crystal, symmetry, system, functional, result, measured
ZrW2S2Se4, P-3m1, -, r2SCAN+rVV10, lowest zone-centre optic mode frequency (negative when imaginary) 22.69 cm-1, -
ordered Mg0.25Zn0.5Cd0.25S0.5Se0.5, Pm, -, PBEsol+U, calculated E_gap 1.6 eV, -
GaGeAs, R-3m, -, r2SCAN+SOC, atomic volume 23 Å^3/atom, -
Si2GeC, Cm, -, GFN1-xTB (tight binding), mixing energy relative to SiC and SiGe in the P63mc structure 80.96 meV/atom, -
RbNaCu2Se2, P-3m1, -, r2SCAN, D_calc 4.770 g cm⁻³; average nearest-neighbor distance 2.699 Å; lattice parameter a 4.144 Å; lattice parameter c 9.210 Å; average distance from the Rb site to its 12 nearest neighbors 3.544 Å, -
In5GaN6, C222, -, PET-MAD-S 1.6 (machine-learned potential), atomic volume 15 Å^3/atom, -
Al2GaBAs4, Pmm2, -, PET-OMAD-S (machine-learned potential), S-wave velocity of the polycrystalline material 3.196 km/s; θD^el 387.4 K, -
Ca3STe2, I4/mmm, -, HSE06, heat of formation -1.9 eV/atom, -
B2 rhodium aluminide, -, +2% biaxial strain parallel to (111), SCAN, atomic volume 13 Å^3/atom, -
CaAlLaGa, F-43m, fixed CaMgLaGa cell, r2SCAN, calculated E_gap 0.0 eV, -
CdHg3ZnS5, R3m, -, PBEsol, bulk modulus B 63 GPa, -
AgRu2, P63/mmc, -, HSE06, calculated E_gap 0.0 eV, -
MgGeSb2O8, C2/m, -, r2SCAN+rVV10, heat of formation -1.7 eV/atom, -
Au2SbTe, P-6m2, -, MACE-MPA-0 (machine-learned potential), second-order elastic constant C44 13.48 GPa; Poisson's ratio (Hill) 0.435; polycrystalline P-wave velocity 3.130 km/s; S-wave velocity of the polycrystalline material 1.058 km/s; θD^el 122.5 K, -
Ga5AlP6, Pmm2, -, r2SCAN, ε(0) 11, -
TiZr2Mo, Fm-3m, -, LDA, DOS near EF (about ±0.2 eV) 1.897 states/eV per atom; Fermi velocity averaged over the Fermi surface 3.496 10⁵ m/s; isotropic shear modulus μ (Hill approximation) 18.31 GPa; Young's modulus (Voigt–Reuss–Hill average) 52.59 GPa; second-order elastic constant C11 171.7 GPa; second-order elastic constant C12 120.6 GPa, -
Ga3AlNAs3, Pmm2, -, LDA, DOS near EF (about ±0.2 eV) 0.037 states/eV per atom, -
HfZr2Nb6Mo3, Cmmm, -, MACE-MPA-0 (machine-learned potential), atomic volume 18 Å^3/atom, -
Ba2CaGaO, P4/mmm, -, r2SCAN+D4, atomic volume 29 Å^3/atom, -
orthorhombic beryllium silicon nitride, Pna21, +0.8% biaxial strain parallel to (001), DD-RSH-CAM, calculated minimum direct band gap 7.824 eV, -
fluorine, R-3m, -, HSE06+D3, lowest zone-centre optic mode frequency (negative when imaginary) 37.88 cm-1, -
Cd2HgBe2S5, R3m, -, PBEsol, atomic volume 20 Å^3/atom, -
Ag3AuSe2, R32, -2% uniaxial strain along [11-20], PET-MAD-S 1.6 (machine-learned potential), atomic volume 22 Å^3/atom, unstrained Ag3AuSe2 (I4132): volume = 20.62 Å³/atom (diffraction)
Na2Li2CaP2, R-3m, -, PBEsol, atomic volume 19 Å^3/atom, -
H4SnP2F2, C2/m, -, r2SCAN+D3(BJ), D_calc 2.880 g cm⁻³; average nearest-neighbor distance 1.609 Å; lattice parameter a 12.28 Å; lattice parameter b 3.999 Å; lattice parameter c 5.429 Å; interaxial angle β in the conventional cell 105.6 deg, -
CaNiAlSi2, I-4m2, -, MACE-MPA-0 (machine-learned potential), bulk modulus B 106 GPa, -
Sr3Al2As4, C2/c, pressurized to 1.5 GPa, r2SCAN, ε(0) 15, -
YHfNbO6, P-31c, -, PBEsol, isotropic shear modulus μ (Hill approximation) 73.63 GPa; Young's modulus (Voigt–Reuss–Hill average) 191.1 GPa; second-order elastic constant C11 313.6 GPa; second-order elastic constant C12 150.4 GPa; second-order elastic constant C13 104.7 GPa, -
Ag2Al, C2/m, -, HSE06, heat of formation -0.1 eV/atom, -
Ti4CuAg, P4/mmm, fixed Ti4AuAg cell, BEEF-vdW, calculated E_gap 0.0 eV, -
Rb2TiCl4Br2, I4/mmm, +2.4% biaxial strain parallel to (001), SCAN0, calculated E_gap 4.0 eV, -
AgFeSe2, I-42d, fixed AgFeS2 cell, r2SCAN, magnetic moment per atom 0.0 Bohr magnetons per atom, -